Calculated properties

Ruddlesden–Popper Na2La2Ti3O10, +4.5% isotropic strain within the (001) plane by PET-OMAD-S (machine-learned potential) => volume per atom 13.0 Å^3/atom [experiment: unstrained Na2La2Ti3O10 (I4/mmm): volume = 12.36 Å³/atom (diffraction)]